Computed values

In experiments on VB (Cmcm), a = 3.059, b = 8.046, c = 2.971 Å (polycrystal, X-ray diffraction, on the paper's own axes). In experiments on unstrained VB (Cmcm), the density is 5.6 g/cm³ (specific gravity). CrB-type VB (Cmcm) (+0.75% biaxial strain in the (001) plane) was studied in GGA-PBE, where its length of lattice vector a equals 3.069 Å, its unit cell dimension b equals 8.096 Å, its c-axis length equals 2.958 Å, its density equals 5.581 g/cc, its average distance from each atom to its closest neighbor equals 2.014 Å and its d_min(V–first shell) equals 2.240 Å.
Within GGA-PBEsol, Ga3P2As (P3m1) is found to have a calculated band gap Eg of 1.19 eV.
Ge2Sc2Te5 (P3m1) was studied in optB88-vdW, where its density of states within about 0.4 eV of the Fermi energy equals 0.241 states/eV per atom.
Cr4MgO8 (R-3m) was studied in MACE-MPA-0 (machine-learned potential), where its average volume per atom equals 11.2 A^3/atom.
In the lab, PtSb2 (Pa-3) shows a volume of 22.28 Å³/atom (diffraction). Within PET-OMat-S (machine-learned potential), pyrite-type PtSb2 (Pa-3) is found to have an average volume per atom of 23.4 A^3/atom.
Ti2LiSe4 (Fd-3m) was studied in GFN1-xTB (tight binding), where its density of states within about 0.4 eV of the Fermi energy equals 1.020 states/eV per atom, its GH equals 23.42 GPa, its modulus of elasticity (Hill average) equals 60.95 GPa, its C11 equals 74.48 GPa, its C12 equals 39.42 GPa and its C44 equals 28.43 GPa.
Within GGA-PBEsol, MgGeN2 (R3m) is found to have a GH of 70.08 GPa, a modulus of elasticity (Hill average) of 180.1 GPa, a C11 of 261.1 GPa, a C12 of 94.09 GPa and a C13 of 59.95 GPa.
Within GGA-PBEsol, SnCd4S6 (Cc) is found to have a calculated lowest direct bandgap of 1.065 eV.
MoTi3CN3 (Amm2) was studied in GGA-PBEsol (remark: without LO-TO splitting), where its highest optical phonon frequency at Γ equals 734 1/cm.
ordered PbSe0.75Te0.25 (P4mm) was studied in rev-vdW-DF2, where its density equals 8.050 g/cc, its average distance from each atom to its closest neighbor equals 3.050 Å, its length of lattice vector a equals 4.426 Å, its c-axis length equals 12.57 Å and its average distance from the Pb site to its 3 nearest neighbors equals 3.102 Å.
A 2D sheet of Bi2Se2Te (-0.75% biaxial strain in its plane) was studied in PBE+D3(BJ), where its CBM depth below vacuum equals 4.65 eV.
YBiV2O8 (I-4m2) was studied in GGA-PBEsol, where its length of lattice vector a equals 7.209 Å, its c-axis length equals 6.328 Å, its density equals 5.329 g/cc, its average distance from each atom to its closest neighbor equals 1.818 Å, its d_min(V–first shell) equals 1.711 Å and its longest V–neighbour distance in the first coordination sphere equals 1.717 Å.
Measurements on unstrained La3InN (Pm-3m) find a volume of 26.96 Å³/atom (diffraction). Within r²SCAN, antiperovskite La3InN (Pm-3m) (-2% biaxial strain in the (001) plane) is found to have an average volume per atom of 26.4 A^3/atom.
Within GGA-PBEsol, SnZn3O4 (Imm2) is found to have an average volume per atom of 13.2 A^3/atom.
Within r²SCAN+rVV10, PtGe (R-3m) (on the lattice of SnGe) is found to have a density of states within about 0.2 eV of the Fermi energy of 1.291 states/eV per atom and an average vF of 2.680 10⁵ m/s.
Bi2MnSe2Te2 (R3m) (+2% biaxial strain in the (0001) plane) was studied in GGA-PBE, where its largest atomic spin magnetic moment equals 4.258 Bohr magnetons.